HSE06 run on t-lanthanum orthovanadate, biaxially strained by +0.75% in the (001) plane finished: volume = 15.3 Å³ per atom [experiment: unstrained LaVO4 (P21/c): volume = 13.90 Å³/atom (293 K, diffraction)]
HISS run on V [Im-3m], +2.25% uniaxial strain along [111] finished: volume = 12.8 Å³ per atom [experiment: unstrained V (Im-3m): volume = 13.82 Å³/atom (diffraction)]